At the mBEEF level, a sheet of CdI2 in P-3m1 (4 layers) shows a conduction band minimum below the vacuum level of 4.01 eV.

According to DFT (PBEsol), a CdRb2F2Cl2(100) slab in I4/mmm (9.1 Å thick layer) has a conduction band minimum below the vacuum level of 2.40 eV.

At the PBEsol+D3 level, a two-dimensional (2D) nanosheet of gamma-indium(II) selenide in R3m (1-layer) shows a conduction band minimum below the vacuum level of 4.28 eV. Experiment gives InSe (layered, R3m) an electron affinity of 4.45 eV (few layers).

According to EV93, a (101) surface slab of CaBaAsF (thickness ≈ 8 Å, indices referred to the ordered cell, Cd substituted for the outermost Ca) has a conduction band minimum below the vacuum level of 2.26 eV.

At the DFT (PBEsol) level, neutral Ni_Pt in a sheet of NiPt3O8 (cell size N_atoms = 36) shows a conduction band minimum below the vacuum level of 6.48 eV.

According to rVV10, a two-dimensional (2D) nanosheet of ThCaI6 in C2/m (1-layer) has a conduction band minimum below the vacuum level of 3.70 eV.

According to HISS, a MnBaP2Se8(10-10) slab in P-3 (10.5 Å thick layer) has a conduction band minimum below the vacuum level of 5.76 eV.

According to DFT (PBEsol), a SnGeSeTe(11-20) slab in R3m (6.3 Å thick layer) has a conduction band minimum below the vacuum level of 4.22 eV.

According to DFT (PBEsol), the (100) surface of Mg2CdS2Se in Cmc21 (18.5 Å film) has a conduction band minimum below the vacuum level of 3.75 eV.

According to DFT (PBEsol), a SnCu2Tl2Se4(110) slab in Fmm2 (8.0 Å thick layer) has a conduction band minimum below the vacuum level of 4.45 eV.

According to DFT (PBEsol), the (110) surface of Sr2Nb2O7 in C2/m (16.9 Å film) has a conduction band minimum below the vacuum level of 2.39 eV.

At the AM05 level, a ZrTl2F6(10-10) slab in P-3m1 (10.5 Å thick layer) shows a conduction band minimum below the vacuum level of 1.93 eV.

According to LAK, a two-dimensional (2D) nanosheet of O3-nickel(IV) oxide (4L) has a conduction band minimum below the vacuum level of 7.08 eV.

At the DFT-LDA level, the (001) surface of CaZnO2 in Pnma (5.3 Å film) shows a conduction band minimum below the vacuum level of 3.55 eV.

According to MS0, the (100) surface of RbNbAsO5Cl in P4/nmm (13.4 Å film) has a conduction band minimum below the vacuum level of 3.95 eV.

At the HSEsol level, a HfBa2OS3(010) slab in Immm (10.0 Å thick layer) shows a conduction band minimum below the vacuum level of 2.34 eV.

At the DFT (PBEsol) level, the (11-20) surface of Al4P3As in P3m1 (5.8 Å film) shows a conduction band minimum below the vacuum level of 4.55 eV.

At the HSE06 hybrid DFT level, a zinc monoxide(11-20) slab in R3m (4.8 Å thick layer) shows a conduction band minimum below the vacuum level of 3.66 eV. When ZnO (P63mc) is measured, the electron affinity is 4.38 eV ((11-20) face).

At the HISS+SOC level, a tellurium(010) slab in P2_12_12_1 (8.5 Å thick layer) shows a conduction band minimum below the vacuum level of 4.20 eV. As measured, Te (P3121) has an electron affinity of 4.6 eV.

At the r2SCAN meta-GGA level, a Ga2InB2P5(11-20) slab in R3m (3.6 Å thick layer) shows a conduction band minimum below the vacuum level of 3.91 eV.

At the HSE06 hybrid DFT level, a NiRb2Br5(100) slab in I4mm (11.1 Å thick layer) shows a conduction band minimum below the vacuum level of 5.93 eV.

According to HSEsol, the (100) surface of PuOBr in P4/nmm (4.0 Å film) has a conduction band minimum below the vacuum level of 2.96 eV.

According to OFR2, the (001) surface of LaTiO3 in C2/m (11.7 Å film) has a conduction band minimum below the vacuum level of 2.57 eV.

According to HSE03, a CdCa2Sb2(100) slab in Pnma (10.7 Å thick layer) has a conduction band minimum below the vacuum level of 2.20 eV.